DFT results

Sc3In3AlN7 (space group Cm), under biaxial strain of +2% in the (001) plane / DFT (PBEsol) / mean atomic volume 11.7 Å^3/atom
KNbS3 (space group R3m) / PBE0 / calculated energy gap 1.84 eV
Pb4SeTe3 (space group R-3m), under biaxial strain of +2.4% in the (0001) plane / DFT-LDA / mean atomic volume 31.9 Å^3/atom
CSi7 (space group P-43m) / TPSS / mean density of states in a window of roughly ±0.2 eV centred on EF 0.053 states/eV per atom
Al4TeSeS2 (space group Pm) / PBEsol+SOC (remark: doubtful) / electron effective mass m* 0.49 m_0
Ga2NP (space group P3m1) / DFT (PBEsol) (remark: without LO-TO splitting) / highest Γ-point phonon frequency 564 1/cm
InSc2AlN4 (space group P-4m2), -0.75% biaxial strain in the (001) plane / r2SCAN meta-GGA (remark: doubtful) / direction-averaged hole mass mh (harmonic mean) 1.063 m_0
W4Se5Te3 (space group Cm), +0.75% uniaxial strain along [001] / PBE+D3(BJ) (remark: doubtful: the k-points may have missed a band edge, or a crossing of bands) / electron effective mass m* 0.47 m_0
L12 LaPb3 (space group Pm-3m) / DFT-LDA (remark: doubtful) / Fermi-surface average of vF 4.891 10⁵ m/s
Hg2MgSTe2 (space group Imm2), uniaxial strain ε = +1% along [100] / DFT-LDA (remark: doubtful: so small a gap may close between the k-points) / calculated energy gap 0.02 eV
B2 AlRu (space group Pm-3m) / DFT (PBE) / ρ 7.850 g/cc / average nearest-neighbor distance 2.601 Å / lattice parameter along the a axis 3.003 Å / average Al-site bond length (8 nearest neighbors) 2.601 Å [experiment: density 7.95 g/cm³ (B2), a = 2.992 Å (quoted from Fleischer et al.)]
MnP-type zirconium monotelluride (space group Pnma) / DFT (PBE) / mean density of states in a window of roughly ±0.2 eV centred on EF 0.409 states/eV per atom
InAlS3 (space group R3c) / DFT (PBEsol) / direction-averaged hole mass mh (harmonic mean) 0.650 m_0
K3TaO8 (space group I-42m), -0.8% biaxial strain in the (001) plane / DFT (PBEsol) / mean atomic volume 14.8 Å^3/atom
Fe3C (space group Pnma), +1.5% biaxial strain in the (100) plane / r2SCAN meta-GGA / net spin moment 1.60 μB per atom [experiment: unstrained Fe3C (cementite, Pnma): saturation moment per atom 1.2 μB (291 K, average per Fe atom at 18 C)]
CsKBr2 (space group P-3m1) / DFT (PBEsol) / electron effective mass m* 0.37 m_0
ReMoS3Se (space group P3m1) / DFT-LDA / mean atomic volume 17.5 Å^3/atom
Mo2Fe2N (space group P4/mmm) / r2SCAN meta-GGA / mean density of states in a window of roughly ±0.2 eV centred on EF 0.830 states/eV per atom / DOS spin polarization near EF 1.53 % / largest local spin magnetic moment μ_spin 1.688 Bohr magnetons
Al6N2As3Sb (space group P3m1) / DFT-LDA / mean atomic volume 18.7 Å^3/atom
Ru3IrO8 (space group P2/m), +1.5% [100]/[001] shear strain / MACE-MPA-0 (machine-learned potential) / strain energy 1.028 meV atom⁻¹ / shearing stress 2.011 GPa
FeCo2NiB4 (space group Pm), +1% biaxial strain in the (010) plane / DFT-LDA / mean atomic volume 7.5 Å^3/atom
Ag2PbAsI (space group P3m1), -1.5% biaxial strain in the (0001) plane / DFT (PBEsol) / strain energy 2.531 meV atom⁻¹ / average in-plane normal stress (+ tensile, − compressive) -1.004 GPa
WPCl, 2D form / DFT (PBE) (remark: doubtful) / IP 6.29 eV
silver tantalate (space group Pm-3m), under biaxial strain of -1% in the (001) plane / DFT (PBEsol) (remark: without LO-TO splitting) / highest Γ-point phonon frequency 604 1/cm
AuAg3In4 (space group P3m1) / DFT (PBEsol) / mean density of states in a window of roughly ±0.2 eV centred on EF 0.317 states/eV per atom
MgSn3Zn2O6 (space group P4mm) / r2SCAN+rVV10 / ΔHf -1.54 eV per atom
GeCO4 (space group Cc) / PBE0@PBE / calculated energy gap 7.10 eV
ScGaAl2N4 (space group Pm) / r2SCAN meta-GGA / mean atomic volume 11.6 Å^3/atom
Cd2SbCl (space group P3m1) / PET-OMat-S (machine-learned potential) / ΔHf -0.39 eV per atom
hcp silver (space group P63/mmc), under biaxial strain of -1% in the (0001) plane / EAM (force field) / mean atomic volume 17.0 Å^3/atom [experiment: unstrained Ag (P63/mmc): volume 17.81 Å³/atom (diffraction)]
WMoSe2Te2 (space group P-6m2) / r2SCAN+D3(BJ) / mean atomic volume 22.8 Å^3/atom
Mg2SnSe3 (space group P-3m1) / DFT-LDA / electron effective mass m* 0.25 m_0